DFT results

[HSE06] Cu2HgSnSe2S2 (space group C2): formation enthalpy = -0.40 eV per atom
[strained cells' stresses (r²SCAN)] In5P3S3 (space group Pmm2): longitudinal modulus C_L as entered in AMSET = 65 GPa
[r2SCAN] NdCo2In (space group Pmma) (remark: 4f moments left out; the magnetic order is undecided): maximum local magnetic moment = 2.02 Bohr magnetons, magnetization = 0.55 T, Fermi-level spin polarization magnitude = 16 %, ferromagnetic stabilization energy relative to the lowest competing magnetic order = 0.0 meV per magnetic atom
[r²SCAN+rVV10] Ba3Al3P5 (space group R-3c): bulk modulus = 45 GPa
[r2SCAN] half-Heusler MnCoSb (space group F-43m): calculated density = 7.83 g/cm³, energy relative to competing phases = 50 meV per atom, atomisation energy per atom = 3.62 eV per atom, DOS at the Fermi level = 0.68 per eV per atom
[r2SCAN] In11Se16 (space group P-4m2): calculated density = 5.63 g/cm³, energy relative to competing phases = 21 meV per atom, atomisation energy per atom = 3.15 eV per atom, DOS at the Fermi level = 0.15 per eV per atom
[r2SCAN] B2 NiSi (space group Pm-3m): cell volume per atom = 11.0 A^3/atom; vs measured: NiSi (Pnma): volume 12.10 Å³/atom (diffraction)
[r2SCAN] Zr4GaP (space group P4/mcc): total magnetic moment per atom = 0.00 μ_B/atom
[Boltzmann equation in r²SCAN] Ag2MgGeS4 (space group Pc), temperature: 300: isotropic average of the lattice thermal conductivity tensor at 300 K (Boltzmann transport, r2SCAN meta-GGA) = 0.58 W/(m K), smallest eigenvalue of the κ_L tensor at 300 K (r2SCAN-BTE) = 0.54 W/(m K), lattice thermal conductivity anisotropy ratio κ_max/κ_min at 300 K (BTE, r2SCAN) = 1.18, r2SCAN Boltzmann-equation mean phonon linewidth relative to frequency at 300 K = 5.15 %, off-diagonal share of the lattice thermal conductivity at 300 K from r2SCAN Boltzmann transport = 27.93 %
[r2SCAN] MgB (space group R-3m): formation enthalpy = -0.13 eV per atom
[r2SCAN] Pr2BiO2 (space group I4/mmm): calculated density = 7.52 g/cm³, energy relative to competing phases = -88 meV per atom, DOS at the Fermi level = 0.14 per eV per atom
[PBEsol] Y7In3N2 (space group Cmmm): bulk modulus = 81 GPa
[r2SCAN] HgGa4As4S (space group R3m): cell volume per atom = 23.3 A^3/atom
[r²SCAN+rVV10] LiZr2Sb3 (space group P-4m2), (1 1 0) slab: vacuum work function = 4.14 eV
[r2SCAN] Fe3NiP2 (space group Pmm2) (remark: the magnetic order is undecided): total magnetic moment per atom = 0.00 μ_B/atom
[r²SCAN+rVV10] LaNi2GeSb (space group P4/nmm): total magnetic moment per atom = 0.00 μ_B/atom